* RbPb2I5 in I4/mcm, +0.75% biaxial strain in the (110) plane: PET-MAD-S 1.6 (machine-learned potential) mean atomic volume 41.0 A^3/atom
* C15 Laves phase BaPd2 in Fd-3m: DFT-PBE (remark: without LO-TO splitting) highest-frequency Γ mode without LO–TO splitting 166 cm^-1
* zinc-blende SiGe in F-43m, +1.6% biaxial strain in the (110) plane, other dimensions held: GFN1-xTB (tight binding) (remark: without LO-TO splitting) highest-frequency Γ mode without LO–TO splitting 317 cm^-1; vs experiment: Si0.5Ge0.5 (diamond-type random alloy, Fd-3m): highest zone-centre phonon = 490 cm⁻¹ (film, 300 K, Raman scattering)
* ordered Sn₀.₇₅Si₀.₂₅O₂ in P2/m, with the lattice vectors of Sn₃GeO₈: HSE06@PBE theoretical energy gap 2.35 eV
* Mg₂ZnO₃ in P3̄m1, under uniaxial strain of -1.2% in the [0001] direction: DFT-r2SCAN εs 13.1
* NbMo₂C₃ in P6̄2m, under 10 GPa: DFT-r2SCAN mean atomic volume 10.5 A^3/atom
* ZrNb₃N₄ in R3̄m, under 2 GPa: DFT-PBEsol (remark: doubtful) electronic DOS in a window of about ±0.2 eV centered on the Fermi energy 0.454 states/eV per atom
* Mo3ReS8 in P-6m2, at 1.5 GPa: PBE+D3(BJ) volume strain εV -2.578 %
* CaAgOF in P4/nmm: DFT-PBE theoretical energy gap 0.33 eV
* In5Ga3O12 in P1, +2% biaxial strain in the (001) plane, other dimensions held: DFT-PBE theoretical lowest direct band-gap energy E_dir 0.920 eV
* Hf2Ti3N5 in C2/m, -2.4% biaxial strain in the (001) plane: SevenNet-0 (machine-learned potential) total energy per atom referenced to zero strain 17.06 meV/atom, ⟨σ∥⟩ (tension positive) -11.10 GPa
* ordered Sn₀.₅Si₀.₅C in P3m1, P3m1 ordering, 25% unlike pairs: DFT-PBE theoretical energy gap 1.18 eV